First-principles data

formula & space group & system & method & remark & result & lab value \\
\hline
CoNi4Ag3 & Cmmm & - & r2SCAN meta-GGA & - & mean density of states in a window of roughly ±0.2 eV centred on EF 0.854 states/eV per atom; spin polarization around the Fermi energy -69.56 %; largest local magnetic moment (spin contribution) 2.183 μ_B & - \\
rhombohedral CdHg3Zn3Te7 & #160 & +1.2% isotropic strain within the (0001) plane & DFT (PBEsol) & - & average volume per atom 32.1 Å3/atom & - \\
tetragonal B4NPAs2 & #115 & - & TASK & - & electron effective mass 0.30 m0 & - \\
rhombohedral Cs3K3P2 & #166 & - & MACE-MPA-0 (machine-learned potential) & - & lowest Γ-point phonon frequency excluding acoustic modes (imaginary reported as negative) -47.00 1/cm & - \\
tetragonal scheelite bismuth vanadate & - & uniaxial [001] strain of -3% & HSE06 hybrid DFT & - & strain averaged over the two transverse directions 0.939 % & - \\
tetragonal Cs2HI & #127 & -0.5% isotropic strain within the (001) plane & r2SCAN meta-GGA & - & unit-cell edge length a 8.847 Å; c lattice constant 4.368 Å; crystal density 3.825 g/cm3; average distance from each atom to its closest neighbor 3.303 Å; shortest bond length from H to its first coordination sphere 3.095 Å; first-shell H bond distance (max.) 3.095 Å & - \\
chalcopyrite lithium indium telluride & - & - & r2SCAN meta-GGA & - & crystal density 4.687 g/cm3; average distance from each atom to its closest neighbor 2.779 Å; unit-cell edge length a 6.492 Å; c lattice constant 12.67 Å; average Li-site bond length (4 nearest neighbors) 2.769 Å & density 4.87 g/cm³ (tetragonal), a = 6.419, c = 12.486 Å (tetragonal) \\
tetragonal CaTaNbFe3 & #139 & keeping the CaTaNbRu3 lattice & r2SCAN meta-GGA & - & net magnetic moment μ 0.75 μB/atom & - \\
Sr2NiO2Br2 & I4/mmm & spins alternating (101) planes & rev-vdW-DF2 & - & net magnetic moment μ 0.00 μB/atom & - \\
tetragonal Ru2NiSn & #123 & - & RPA@PBEsol & doubtful: it includes the strain energy of another functional's geometry & heat of formation 0.04 eV per atom & - \\
tetragonal MgMnZn & #129 & - & PET-OMat-S (machine-learned potential) & doubtful: it relaxed to a cell whose proportions differ from the given one's by over 8% & bulk elastic modulus 57 GPa & - \\
orthorhombic MgTeMoO6 & #18 & +3% biaxial strain in (001), no Poisson relaxation & rev-vdW-DF2 & - & strain energy Es 14.22 meV/atom; half-trace of the in-plane stress tensor (compression negative) 5.726 GPa & - \\
tetragonal dicobalt boride & #140 & uniaxial [110] strain of +0.5% & HSE12s & doubtful: the cell isn't fully relaxed & mean density of states in a window of roughly ±0.2 eV centred on EF 0.244 states/eV per atom; spin polarization around the Fermi energy -1.31 %; largest local magnetic moment (spin contribution) 1.957 μ_B; strain energy Es 100.3 meV/atom; σ (uniaxial, tension positive) -0.644 GPa & unstrained Co2B (I4/mcm): ordered moment 0.764 μB (for Co, saturation magnetization) \\
tetragonal MgYAg2 & #123 & - & r2SCAN meta-GGA & - & bulk elastic modulus 67 GPa & - \\
monoclinic SbIn3S4Te2 & #8 & uniaxial [001] strain of -0.8% & DFT (PBEsol) & - & average volume per atom 31.0 Å3/atom & - \\
rhombohedral Cu2AlInO4 & #166 & - & DFT (PBEsol) & - & lowest Γ-point phonon frequency excluding acoustic modes (imaginary reported as negative) 28.24 1/cm & - \\